compound & space group & case & theory & remark & result & experiment \\
\hline
ordered MgMo$_{0.75}$W$_{0.25}$N$_2$ & Imm2, No. 44 & - & LDA & doubtful: it includes the strain energy of another functional's geometry & E$_f$ -1.5 eV per atom & - \\
(100) BiCa$_2$OSbSr$_2$ surface & I4mm, No. 107 & 9.5 Å thick film & HISS+SOC & doubtful: it includes the strain energy of another functional's geometry & surface energy γ 0.9 J m-2 & - \\
AgBrH$_3$N & P2$_1$/m, No. 11 & C-on-N substitution (C$_{\mathrm{N}}$), 1 out of 12 & SCAN+rVV10 & - & total spin moment m$_s$ of the cell 1 μ_B; max. atomic spin moment m$_s$ 0.285 μ_B & - \\
MgRb$_2$SnTe$_4$ & I-42m, No. 121 & - & DD-PBE0 & - & calculated E$_g$ 2.0 eV & - \\
B$_3$N$_2$P & I-4m2, No. 119 & - & PET-OMAD-S (machine-learned potential) & - & E$_f$ -0.6 eV per atom & - \\
(100) CsCuF$_3$ surface & P4/mbm, No. 127 & 9.7 Å thick film & r2SCAN+rVV10 & - & EA 5.7 eV & - \\
Cu2GeS3 & Imm2 & - & LDA & - & density of states N(E) averaged over approximately E$_F$ ± 0.4 eV 0.136 states/eV per atom & - \\
MnSb$_3$Zr$_5$ & P6$_3$/mcm, No. 193 & Nb-on-Zr substitution (Nb$_{\mathrm{Zr}}$) (8-fold site), 1 out of 20 & r2SCAN+rVV10 & - & ΔE$_{sub}$ 0.9 eV & - \\
P$_2$SrZn$_2$ & P-3m1, No. 164 & - & mBJ & - & calculated largest spacing between adjacent energy levels near the Fermi level 1.460 eV; calculated occupied-unoccupied gap 1.460 eV & band gap 1.7 eV (powder, diffuse reflectance) \\
LiRhSbSc & F-43m, No. 216 & neutral Sb monovacancy (V$_{\mathrm{Sb}}$), simulation box of 64 atoms & r2SCAN+D3(BJ) & doubtful: the moment doesn't fit the electron count, so bands are partly filled on this k-mesh & calculated largest spacing between adjacent energy levels near the Fermi level 0.755 eV; calculated occupied-unoccupied gap 0.000 eV & - \\
V5BGe3 & P63/mcm & - & r²SCAN & - & a-axis lattice constant 7.302 angstrom; lattice constant c 4.905 angstrom & - \\
(11-20) Au$_4$InMgSc$_2$ surface & R-3m, No. 166 & 7.0 Å thick film & SOGGA & - & workfunction 4.0 eV & - \\
Pt$_5$Ta & - & (110) slab, roughly 14 Å in thickness, a {311} face of the cubic parent, outermost platinum substituted with palladium & GGA-PBEsol & - & average nearest-neighbor distance ⟨d$_{NN}$⟩ 2.690 angstrom; height difference Δz between the highest and lowest atoms 12.82 angstrom; shortest interatomic distance between a substituted site and the remainder of the film 2.621 angstrom & - \\
(11-20) lead selenide surface & P6$_3$/mmc, No. 194 & 6.3 Å thick film & GGA-PBEsol & - & surface energy γ 0.5 J m-2 & - \\
chalcopyrite-type CuN$_2$P & - & Ni-on-P substitution (Ni$_{\mathrm{P}}$), 1 out of 8 & r²SCAN & - & a-axis lattice constant 4.461 angstrom; lattice constant c 7.842 angstrom; mean distance between the dopant and its 4 nearest neighbours 1.899 angstrom; per-atom volume change ΔV/V$_0$ 1.961 % & - \\
manganese dicyanamide & P4$_2$/mnm, No. 136 & - & HSEsol & not the ground state & calculated largest spacing between adjacent energy levels near the Fermi level 4.468 eV; calculated occupied-unoccupied gap 4.468 eV; arithmetic mean of the Voigt and Reuss shear moduli 8.55 GPa; aggregate Young's modulus Y (VRH) 23.55 GPa; C$_{11}$ 23.65 GPa; C$_{12}$ 21.49 GPa & - \\
MoSe$_6$V$_2$ & P-1, No. 2 & W-on-Mo substitution (W$_{\mathrm{Mo}}$), 1 out of 4 & rev-vdW-DF2 & doubtful: it includes the strain energy of another functional's geometry & ΔE$_{sub}$ 0.4 eV & - \\
Sb$_2$SnTe$_4$ & R-3m, No. 166 & Se-on-Te substitution (Se$_{\mathrm{Te}}$) (3-fold site), 1 out of 16 & TM & doubtful: it includes the strain energy of another functional's geometry & ΔE$_{sub}$ -0.1 eV & - \\
AgCuTeO & P4/nmm & - & r²SCAN & - & cell volume per atom 19 Å3/atom & - \\
(010) Cs$_2$PbSn$_2$Te$_4$ surface & C2/m, No. 12 & 8.8 Å thick film & GGA-PBEsol & - & calculated direct band gap 0.904 eV & - \\
silver(II) sulfate & P-1, No. 2 & - & v2-sregTM & - & density of states N(E) averaged over approximately E$_F$ ± 0.4 eV 0.321 states/eV per atom & - \\
NbSnTi$_2$ & Ama2, No. 40 & neutral Sn-on-Ti antisite defect (Sn$_{\mathrm{Ti}}$) (site 2 of 2), simulation box of 32 atoms & GGA-PBEsol & - & density of states N(E) averaged over approximately E$_F$ ± 0.4 eV 1.176 states/eV per atom & - \\
(11-20) Mo$_3$W$_4$ surface & R3m, No. 160 & 8.9 Å thick film & HSE06 & - & workfunction 4.8 eV & - \\
CdMg2S2Se & Cm & - & r²SCAN & - & CBM effective mass 0.21 m₀ & - \\